Q: What does PET-OMat-S (machine-learned potential) give for In5NSb4 (R3m)?
A: The average volume per atom is 32.4 A^3/atom.

Q: What does DFT (PBEsol) give for LaScO3 (P21/m)?
A: The average volume per atom is 15.6 A^3/atom.
Experimentally, LaScO3 (Pnma) has a volume of 13.31 Å³/atom (diffraction).

Task: estimate the optB88-vdW result for CuCd (No. 221) (biaxially strained by +1.5% in the (001) plane).
Answer: average volume per atom 16.4 A^3/atom

Q: What does DFT (PBEsol) give for Hf₅SiN₈ (No. 166)?
A: The average volume per atom is 12.2 A^3/atom.